Within LDA, HfPt2S5Se (P3m1, #156) is found to have a volume of 18.6 Å³ per atom.
MgP4 (magnesium tetraphosphide) (P21/c, #14) (pressure: 7.5 GPa) was studied in PET-MAD-S 1.6 (machine-learned potential), where its volume equals 18.1 Å³ per atom. In experiments on MgP4 (P21/c) at ambient pressure, the volume is 19.46 Å³/atom (diffraction).
Within r²SCAN, ordered Mg0.4Zn0.6O (Cm, #8) is found to have a lowest optical phonon at the zone centre (negative if imaginary) of 108.7 cm⁻¹.
Within PET-OMat-S (machine-learned potential), FeNi5Ga2 (I4/mmm, #139) (remark: doubtful: the cell and its end members may not have kept one structure) is found to have an energy of mixing from Fe3Ga and Ni3Ga in the Pm-3m structure of 21.64 meV/atom.
Within LDA, MgPbGeO4 (Pmc21, #26) (with the lattice vectors of CdPbGeO4) is found to have a density of states within about 0.4 eV of the Fermi level of 0.101 states/eV per atom.
Within PBEsol, MgZn4SSe4 (I-4m2, #119) (uniaxial [001] strain of +2%, laterally clamped) is found to have a lowest optical phonon at the zone centre (negative if imaginary) of 46.86 cm⁻¹.
Within HSE06, AuCd-type MoIr (under biaxial strain of +2% in the (001) plane, other dimensions fixed) (remark: doubtful: differences from other cells or methods may come from unequal k-meshes, smearings or other settings) is found to have a lowest optical phonon at the zone centre (negative if imaginary) of -117.8 cm⁻¹.
Within r²SCAN, MgCu2SiS4 (I-42m, #121) is found to have a mean electron effective mass of 0.28 electron masses.